## rhombohedral SrPd2Ag [R-3m]
r²SCAN results
unscreened Drude ħω_p: 3.43 eV
lowest bulk plasmon energy: 7.14 eV
localized surface plasmon resonance quality factor −ε1/ε2 at 633 nm: 0.16
solar absorptance at zero transmittance: 45 %
VLT (10 nm film): 26 %
spectral width of the indefinite-permittivity range: 0.00 eV

## monoclinic BiCrO3
HSE06 results
computed band gap: 2.9 eV
observed: band gap 1.4 eV (monoclinic distorted perovskite, powder, soft X-ray emission and absorption)

## rhombohedral PaFeH6 [R-3m]
HSE06 results
computed band gap: 2.4 eV

## CsIn(CO3)2 [R-3]
r²SCAN results
zz component of the Cs electric-field-gradient tensor in its principal axis system: -18.0 ×10²¹ V/m²
η of the EFG at Cs: 0.00
abs(CQ) for Cs: 1.50 MHz
frequency of the uppermost Cs NQR line: 0.321 MHz
zz component of the In electric-field-gradient tensor in its principal axis system: 1.86 ×10²¹ V/m²
η of the EFG at In: 0.00